Calculated properties

| Compound | Symmetry | System | Theory | Remark | Result | measured |
|---|---|---|---|---|---|---|
| Hf2PtS5Se | No. 156 | under uniaxial strain of +1% in the [1-100] direction | rVV10 | - | energy relative to the unstrained cell 0.907 meV/atom; uniaxial stress, positive in tension 1.320 GPa | - |
| In7P4Sb3 | No. 160 | - | PBEsol | - | volume 29.2 Å³ per atom | - |
| Hg2Mg2Se3Te | No. 115 | +1.6% (100) biaxial strain | HSE06 | - | volume 29.8 Å³ per atom | - |
| Ti3NiCu8 | P-3m1 | - | WC | - | density of states within about 0.4 eV of the Fermi level 0.717 states/eV per atom | - |
| Li2NaTa3O9 | P-3m1 | - | r2SCAN+D3(BJ)-ATM | - | volume 12.2 Å³ per atom | - |
| Al4Rh3Ru | No. 123 | - | PBEsol | - | bulk modulus 214 GPa | - |
| AuCuSb | No. 216 | - | r²SCAN | - | volume 20.5 Å³ per atom | - |
| HfO4Si | No. 186 | - | SCAN | doubtful: it includes the strain energy of another functional's geometry | energy of formation -3.33 eV per atom | HfO4Si (hafnon (zircon structure), I41/amd): formation enthalpy = -2050.6 kJ/mol (298 K, drop solution calorimetry) |
| Al2Ga2N3P | No. 35 | - | TPSSh | - | calculated smallest direct gap 0.710 eV | - |
| Ba2LuO5Y | No. 1 | - | MACE-MPA-0 (machine-learned potential) | - | volume 18.7 Å³ per atom | - |
| CCdN2 | No. 166 | +3% (11-20) biaxial strain | r²SCAN | - | lattice constant c 15.02 Å; density 4.628 g/cm³; mean distance to the nearest neighbour 1.523 Å; shortest distance from Cd to its first shell of neighbours 2.391 Å; longest distance from Cd to its first shell of neighbours 2.458 Å; strain normal to the (11-20) plane -3.164 % | unstrained CCdN2 (R-3m): a = 3.532, c = 14.555 Å (diffraction) |
| Ag2LiMg4 | No. 166 | - | PBEsol | - | elastic constant C33 66.12 GPa; elastic constant C44 15.74 GPa; Poisson's ratio (Hill average) 0.329; longitudinal speed of sound in a polycrystal 4.333 km/s; transverse speed of sound in a polycrystal 2.186 km/s; elastic Debye temperature 270.1 K | - |